| compound | symmetry | case | theory | remark | result | experiment |
|---|---|---|---|---|---|---|
| Nb-V-Al compound NbVAl6 | P4/mmm, #123 | - | r2SCAN meta-GGA | - | density of states N(E) averaged over approximately EF ± 0.2 eV 0.171 states/eV per atom | - |
| Br2 Cl4 Mo1 Rb2 | I4/mmm, #139 | - | HSE06 hybrid DFT | - | largest atomic spin magnetic moment 1.518 μ_B | - |
| Mg4ZnO5 | I4/mmm | -1.2% biaxial strain in the (001) plane | r2SCAN meta-GGA | - | lattice strain perpendicular to the (001) planes 0.881 % | - |
| ScGa2Al2N5 (scandium gallium aluminum nitride) | R3m, #160 | - | r2SCAN meta-GGA | - | ΔHf -1.21 eV per atom | - |
| Ta-Mo compound TaMo5 | Cmmm, #65 | (001) in-plane biaxial strain of +1% | EAM (force field) | without LO-TO splitting | highest-frequency Γ mode without LO–TO splitting 273 cm^-1 | - |
| Ba-Y compound Ba3Y | Fm-3m, #225 | - | WC | - | density of states N(E) averaged over approximately EF ± 0.2 eV 1.331 states/eV per atom; average band velocity magnitude at EF 2.527 10⁵ m/s | - |
| B3GaP4 | P3m1 | - | GFN1-xTB (tight binding) | - | elastic modulus C44 52.28 GPa; Poisson's ratio (Hill) 0.240; Vickers hardness (empirical model) 11.52 GPa; polycrystalline P-wave velocity 8.291 km s⁻¹; polycrystalline shear wave velocity 4.849 km s⁻¹; ΘD (elastic) 657.1 K | - |
| Ga1 Na1 S1 Te1 | P-3m1, #164 | - | HSE06+D3(BJ) | - | frequency of the lowest Γ-point optical mode (negative values denote imaginary frequencies) -34.27 cm^-1 | - |
| ScRh3B2 (scandium rhodium boride) | P6/mmm, #191 | - | r2SCAN meta-GGA | - | D_calc 8.276 g/cm³; nearest-neighbor distance averaged over all atoms 2.313 Å; a-axis lattice constant 5.344 Å; unit-cell edge length c 3.044 Å; avg. NN distance at the Sc site (20 neighbors) 3.075 Å | - |
| LiGaS2 | P-4m2 | - | r2SCAN meta-GGA | - | orientation-averaged phonon thermal conductivity at 300 K 28.50 W/m·K; basal-plane (⊥ c) lattice thermal conductivity at T = 300 K 36.43 W/m·K; c-axis lattice thermal conductivity at 300 K 12.63 W/m·K; average κL at 300 K (isotopically pure) 29.78 W/m·K | LiGaS2 (Pna21): thermal conductivity = 9.108 W/(m K) (along b, 296.7 K, laser flash), thermal conductivity = 10.06 W/(m K) (along c, 296.6 K, laser flash) |
| Li2Bi2O2SSe | P4mm | - | rev-vdW-DF2 | doubtful: it includes the strain energy of another functional's geometry | ΔHf -1.23 eV per atom | - |
| Zr-V-W compound ZrVW | P4/nmm, #129 | - | AM05 | - | V/N 16.6 Å^3/atom | - |
| Ni2Cu3Al2 | C2/m | - | HSE06 hybrid DFT | - | ΔHf -0.31 eV per atom | - |
| As1 In4 N2 P1 | I-4, #82 | (001) in-plane biaxial strain of +3% | vdW-DF2 | without LO-TO splitting | highest-frequency Γ mode without LO–TO splitting 408 cm^-1 | - |
| BaSnF6 (barium tin fluoride) | R-3, #148 | - | HSE06 hybrid DFT | - | ΔHf -3.21 eV per atom | - |
| Hg1 Na1 S4 Sb1 | I-4, #82 | at the lattice parameters of NaHgPS4 | DD-RSH-CAM | - | calculated smallest valence-to-conduction band gap at the same k-point 3.393 eV | - |